Simulation summary

formula	space group	functional	G [GPa]	Young modulus [GPa]	Poisson ratio (ν)	D_calc [g/cm³]	bulk modulus [GPa]	A^U	lab value
Ag₄SF	No. 2	DFT (r2SCAN)	13.1	36.9	0.41	7.85	62.6	2.1	-
SrCaCoN2	C2/m	DFT (r2SCAN)	25.9	66.6	0.29	4.17	35.2	5.7	-
Ba₂CuAgAs₂	No. 187	r2SCAN+rVV10	35.4	87.8	0.24	6.31	55.2	0.10	-
AgPN₂	No. 122	DFT (r2SCAN)	88.5	231	0.31	6.28	198	0.37	-
Ti₈AlC₄	No. 87	DFT (r2SCAN)	72.7	189	0.30	4.36	153	4.5	-
MgZn₂As₂	No. 164	DFT (r2SCAN)	36.0	92.1	0.28	5.33	69.7	0.79	-
YPt3B	P4mm	DFT (r2SCAN)	62.9	170	0.35	14.4	195	0.65	bulk modulus 185 GPa (synchrotron powder XRD in a diamond anvil cell with He)
Sc₁₀Sb₃Te₃	No. 189	DFT (r2SCAN)	40.9	104	0.27	5.45	76.9	0.26	-
Zr3NbGa2C2	P3m1	DFT (r2SCAN)	96.8	238	0.23	6.75	146	0.08	-
C₃₀H₃₄O₂	No. 2	r2SCAN+rVV10	5.9	15.1	0.29	1.27	11.6	3.1	-
Sr2Ag4GaAl3	P-4m2	DFT (r2SCAN)	22.2	59.4	0.34	5.72	61.6	1.0	-
CuPd₃Se₆	No. 146	DFT (r2SCAN)	24.7	68.2	0.38	7.10	95.1	0.40	-
V5Mn4Rh	P4/mmm	DFT (r2SCAN)	80.4	194	0.20	7.15	109	0.15	-
MgBeSi₂As₄	No. 82	DFT (r2SCAN)	43.6	109	0.25	3.82	73.4	0.43	-
Nb5Mo4Zn	P4/mmm	DFT (r2SCAN)	74.7	200	0.34	9.16	208	0.30	-
NiCu3	Pmmm	DFT (r2SCAN)	64.4	173	0.34	9.30	180	1.9	-